First-principles data

ordered W0.25Mo0.75S2 (space group P-6m2), under +1.12% shear between [1-100] and [0001] by HSE06+D3(BJ) → calculated E_g 1.21 eV
MnPd2In (space group Fm-3m), (001)-plane biaxial strain: +1.5% by SOGGA → density of states within about 0.2 eV of the Fermi energy 0.493 states/eV per atom, Fermi-surface average of v_F 6.723 10⁵ m/s, spin polarization near the Fermi level -24.72 %, largest on-site spin moment 3.857 μ_B, strain energy 0.690 meV per atom, mean in-plane stress σ_∥ (positive = tensile) 0.442 GPa [experiment: unstrained MnPd2In (Fm-3m): ordered moment 4.3 μB (powder, for Mn, neutron diffraction)]